First-principles data

Zr2SrBaO6 (Pmm2, #25), under biaxial strain of +1.5% in the (001) plane, other dimensions fixed by DFT (PBEsol) (remark: doubtful) -> directionally averaged hole effective mass (harmonic mean) 1.389 m₀
Al2CoCu (Fm-3m, #225) by DFT (PBE) (remark: without LO-TO splitting) -> highest Γ-point phonon frequency 315 1/cm
RuPt2CoSi4 (Pm, #6), under 1.5 GPa by DFT (PBEsol) -> volume per atom 13.5 Å3/atom
Au2AgSn (P-6m2), -1% biaxial strain in the (0001) plane by DFT-LDA -> unit-cell edge length a 4.123 angstrom, lattice parameter c 5.571 angstrom, D_calc 12.56 g cm⁻³, mean nearest-neighbor separation 2.748 angstrom, shortest Sn–neighbor distance in the first coordination shell 2.770 angstrom, maximum distance from Sn to its first-shell neighbors 2.770 angstrom
Mo3W (Cmmm, #65), -4.5% uniaxial deformation along [010], cell otherwise fixed by DFT (PBEsol) (remark: doubtful) -> strain energy per atom 47.95 meV atom⁻¹
YGa2AlN4 (Pm) by HSE06@PBE -> calculated band gap 2.54 eV
Zr6CN5 (P2/m, #10) by PET-OMat-S (machine-learned potential) -> K_0 233 GPa
Sb2As2Se3Te3 (Pm, #6), uniaxially strained by -2.4% along [100] by HSE06@PBE (remark: doubtful: the step to a band edge, which was taken from another method's bands, may not hold here) -> calculated band gap 0.50 eV
PHF2 (P212121, #19), under 3 GPa by HSE06@PBE -> calculated band gap 3.60 eV
fluorite-type MgF2, uniaxially strained by -1% along [110] by rSCAN (remark: without LO-TO splitting) -> highest Γ-point phonon frequency 419 1/cm [expt.: unstrained MgF2 (rutile, P42/mnm): highest zone-centre phonon = 511.2 cm⁻¹ (single crystal, 300 K, Raman spectroscopy)]
In2Sc2YN5 (Cm, #8), under biaxial strain of -3% in the (001) plane, other dimensions fixed by DFT (PBE) -> m_e* 0.44 m₀
beta-GaSe (P63/mmc) by PBEsol+D3(BJ) -> calculated minimum vertical band gap 0.713 eV [expt.: smallest direct gap = 1.97 eV (powder, diffuse reflectance)]